Simulation summary

* NaMoS3 (space group Pm-3m): r2SCAN+rVV10 electronic density of states near the Fermi level (within about 0.2 eV) 0.477 states/eV per atom
* MgGd₂Ge₂ (space group P4/mbm), ε_biax = -0.5% in the (100) plane: PBEsol electronic density of states near the Fermi level (within about 0.2 eV) 0.335 states/eV per atom, DOS spin polarization near E_F -4.09 %, maximum spin magnetic moment on a single atom 6.822 μB, strain energy 0.583 meV/atom, mean in-plane stress σ_∥ (positive = tensile) -0.738 GPa
* TaPtNi2Si4 (space group Pm): PBEsol electronic density of states near the Fermi level (within about 0.2 eV) 0.390 states/eV per atom
* InTe (space group Fm-3m), at 2 GPa: PBEsol+D3 electronic density of states near the Fermi level (within about 0.2 eV) 0.410 states/eV per atom
* Nb₄CN₃ (space group P-3m1): r2SCAN electronic density of states near the Fermi level (within about 0.2 eV) 0.280 states/eV per atom
* NiCdPb₈ (space group C222), at the lattice parameters of NiCdSn₈: LDA electronic density of states near the Fermi level (within about 0.2 eV) 0.464 states/eV per atom
* HfTiMo₂C₄ (space group C2/m), uniaxially strained by -3% along [010], zero transverse strain: PBE+rVV10L electronic density of states near the Fermi level (within about 0.2 eV) 0.276 states/eV per atom
* Cr₃GaO (space group Pm-3m), at the lattice parameters of Cr₃GaN: PW91 electronic density of states near the Fermi level (within about 0.2 eV) 0.923 states/eV per atom, maximum spin magnetic moment on a single atom 0.000 μB
* Co₂NBr (space group P3m1): MS2 electronic density of states near the Fermi level (within about 0.2 eV) 0.993 states/eV per atom, average electron speed at the Fermi level 1.822 10⁵ m/s, DOS spin polarization near E_F -27.93 %, maximum spin magnetic moment on a single atom 2.217 μB
* TaSe2 (space group R-3m): rev-vdW-DF2 electronic density of states near the Fermi level (within about 0.2 eV) 0.523 states/eV per atom, average electron speed at the Fermi level 5.293 10⁵ m/s
* SrTaNb2O6 (space group Amm2), -1.6% uniaxial strain along [001]: PBE electronic density of states near the Fermi level (within about 0.2 eV) 0.311 states/eV per atom
* CuAu₃ (space group Pm-3m): r2SCAN (remark: doubtful) electronic density of states near the Fermi level (within about 0.2 eV) 0.244 states/eV per atom
* Ni2Si (space group Fm-3m): r2SCAN electronic density of states near the Fermi level (within about 0.2 eV) 0.673 states/eV per atom, average electron speed at the Fermi level 4.465 10⁵ m/s
* hexagonal WC (space group P-6m2): r2SCAN electronic density of states near the Fermi level (within about 0.2 eV) 0.129 states/eV per atom, Voigt–Reuss–Hill shear modulus 296.9 GPa, modulus of elasticity (Hill average) 715.3 GPa, elastic stiffness coefficient c11 736.8 GPa, elastic stiffness coefficient c12 241.2 GPa, elastic stiffness coefficient c13 174.9 GPa; vs lab value: shear modulus 270 GPa (298 K), Young's modulus 717 GPa, C11 720 GPa (single crystal, ultrasonic pulse-echo), C12 254 GPa (single crystal, ultrasonic pulse-echo), C13 267 GPa (single crystal)
* Hf₃VWC₅ (space group R3m), at the lattice parameters of Ti₃VWC₅: r2SCAN electronic density of states near the Fermi level (within about 0.2 eV) 0.269 states/eV per atom
* Ir₃NiSi₄ (space group R3): PBE electronic density of states near the Fermi level (within about 0.2 eV) 0.300 states/eV per atom
* NiCu (space group R-3m), on the lattice of IrCu: PBEsol (remark: doubtful) electronic density of states near the Fermi level (within about 0.2 eV) 1.086 states/eV per atom, DOS spin polarization near E_F -48.08 %
* NbW₃S₈, 2D slab, uniaxial strain of +1.2% parallel to the shortest primitive vector: r2SCAN electronic density of states near the Fermi level (within about 0.2 eV) 0.269 states/eV per atom
* distrontium rhodate (space group I4/mmm), under 15 GPa pressure: LDA electronic density of states near the Fermi level (within about 0.2 eV) 0.560 states/eV per atom, maximum spin magnetic moment on a single atom 0.000 μB
* CoNi₃Si₂ (space group P-3m1): LDA electronic density of states near the Fermi level (within about 0.2 eV) 0.553 states/eV per atom
* Co₂Ni₂GeSi₃ (space group Pm), ε_biax = -0.5% in the (001) plane: PBE electronic density of states near the Fermi level (within about 0.2 eV) 0.384 states/eV per atom, strain energy 0.631 meV/atom, mean in-plane stress σ_∥ (positive = tensile) -1.505 GPa
* RuFe₆ (space group C2/m): r2SCAN electronic density of states near the Fermi level (within about 0.2 eV) 0.674 states/eV per atom, DOS spin polarization near E_F -2.05 %, maximum spin magnetic moment on a single atom 2.691 μB
* SiGa (space group I-4m2): PBE electronic density of states near the Fermi level (within about 0.2 eV) 0.438 states/eV per atom, average electron speed at the Fermi level 11.44 10⁵ m/s
* TaMoSe₃Te (space group P3m1): rev-vdW-DF2 electronic density of states near the Fermi level (within about 0.2 eV) 0.599 states/eV per atom